Computed values

[ensemble Monte Carlo (on r2SCAN's valleys corrected by HSE06, with an input set by hand)] MgZn2Se3 (space group Cc), bands: hse06, direction: fastest, kelvin: 300, field: 100, length: 50, mass: 0.175, screening: 0.072, height: 0.9 (remark: with an input chosen by hand): maximum drift velocity of electrons = 1.61 10⁷ cm/s, field at which electrons reach 90% of their maximum velocity = 49 kV/cm, field at the electrons' peak velocity = 63 kV/cm, fall of the electrons' velocity between the field of its maximum and twice that field = 32 %, drift velocity of electrons at 100 kV/cm = 1.28 10⁷ cm/s, mean energy of electrons at 100 kV/cm = 0.693 eV
[anisotropic Eliashberg theory in r2SCAN] Nb3MoSe8 (space group Pm): superconducting temperature by anisotropic Eliashberg theory in r2SCAN = 19.7 K
[Meep, on r2SCAN] Sr2RuTaO6 (space group C2/m): wire-grid extinction ratio at 365 nm = 10.8 dB, wire-grid transmittance at 365 nm = 76 %
[r2SCAN+U] Ni4TiGeO8 (space group F-43m): Debye mean of the sound speeds = 4.24 km/s, highest sound speed in any direction = 7.51 km/s, lowest sound speed in any direction = 3.57 km/s, acoustic impedance of a polycrystal = 41.6 MRayl, least lattice thermal conductivity at 300 K by Cahill's model = 1.37 W/(m K)
[Boltzmann equation in r2SCAN+U] FeV3(PO4)6 (space group R3): share of the lattice thermal conductivity that is tunnelling between modes at 300 K by the Boltzmann equation in r2SCAN+U = 45.12 %, mean width of the phonons, as a share of their frequency, at 300 K by the Boltzmann equation in r2SCAN+U = 3.46 %
[r2SCAN+rVV10] Na4WO5 (space group P-1): density = 5.09 g/cm³, energy above competing phases = -149 meV/atom, cohesive energy = 4.93 eV/atom
[HSE] Zn3O(SO4)2 (zinc oxysulfate) (space group P21/m): theoretical least direct gap = 5.63 eV
[r2SCAN+rVV10] NaAl6Sb7Te8Cl24 (space group P1), (1-10) surface (remark: perhaps lowered by a distortion): surface energy = 0.19 J/m²
[r2SCAN, quasi-harmonic to first order] CaCu2O4 (space group I41/a): thermal expansion along c at 300 K by r2SCAN = 3.7 10⁻⁶/K
[the Boltzmann equation for a metal (r2SCAN, scaled by Ziman's formula, with PBEsol's spin-orbit correction)] ε-Hf3N2: phonon-limited resistivity at 77 K by Ziman's formula in r2SCAN, with any correction for spin-orbit coupling = 3.80 μΩ cm
[r2SCAN0] cubic barium titanate: volume = 12.5 Å³ per atom [lab value: volume = 13.14 Å³/atom (298 K, diffraction)]
[r²SCAN] Al7BN8 (space group Cm), (010) surface: surface energy = 2.74 J/m²
[r2SCANh] In2Ti2O7 (space group C2/m): electronic permittivity = 3.97, lowest optical vibration at Γ = 110 cm⁻¹, highest vibration at Γ, with the longitudinal shift = 994 cm⁻¹
[r²SCAN] chalcopyrite CuAlS2 (space group I-42d): electronic permittivity by r2SCAN = 6.00
[r2SCAN+rVV10] ZnInAlSe4 (space group I-4): bulk modulus = 42 GPa
[DD-r2SCANH with spin-orbit coupling] cubic lanthanum aluminate (space group Pm-3m): theoretical band gap = 5.76 eV [lab value: LaAlO3 (perovskite): band gap = 5.6 eV (d-state bandgap)]
[r2SCAN+rVV10] K2TeSe3 (space group P21/c): bulk modulus = 13 GPa
[Boltzmann equation in the hybrid HSE06] SrCu3Sn4O12 (space group Im-3), temperature: 300: mean width of the phonons, as a share of their frequency, at 300 K by the Boltzmann equation in HSE06 = 1.09 %
[r²SCAN] Mg2NbN3 (space group C2/c): net moment = 0.00 μB per atom
[r²SCAN] TcIr3 (space group P63/mmc), (10-10) surface: surface energy = 2.91 J/m²
[r2SCAN, Reuss's bound at 300 K] Fe3Co4Al (space group P4/mmm): Reuss bulk modulus at 300 K by r2SCAN = 194.6 GPa
[r²SCAN] Ca3YPt4 (space group Pm): resistivity at 300 K of a square wire 8 nm wide in r2SCAN = 23.3 μΩ cm
[Slack's formula on r2SCAN+rVV10's elastic constants] MgGaAlS4 (space group I-4): lattice thermal conductivity at 300 K by Slack's formula = 4.6 W/(m K)
[r²SCAN] Hf4GeSi3 (space group P21/m): bulk modulus = 154 GPa
[r2SCAN+rVV10] CaGeTe2 (space group R-3m): share of the positive part of the expansion at 300 K that modes with a negative Grüneisen parameter cancel, by r2SCAN = 0.00 %, lowest thermal expansion in any direction at 300 K by r2SCAN = 9.9 10⁻⁶/K, highest thermal expansion in any direction at 300 K by r2SCAN = 31.3 10⁻⁶/K, thermal expansion along the least expanding axis at 300 K by r2SCAN with dispersion forces = 9.9 10⁻⁶/K
[r²SCAN] MnPt2Se6 (20-1) (space group C2/m): surface energy = 0.04 J/m²
[a model fitted to full electron-phonon transport (PBEsol, on bands fitted to HSE06's)] rocksalt barium oxide (space group Fm-3m): best power factor with electrons, as a mean over directions, by a model fitted to full matrix elements = 5.9 μW/(cm K²)
[HSE06+D3] YBiTe3 (space group R3m): volume = 32.0 Å³ per atom
[r2SCAN with the gap of HSE06, with independent particles] Y6RuO12 (space group R-3): film's extinction coefficient k at 248 nm = 0.13, film's refractive index n at 248 nm = 2.00
[r2SCANh] Li4TeO5 (space group P-1): theoretical band gap = 4.84 eV
[r2SCANh] Li2Ta4O11 (space group R-3c): energy of formation = -3.00 eV per atom
[r²SCAN] spinel zinc cobaltite: bulk modulus = 230 GPa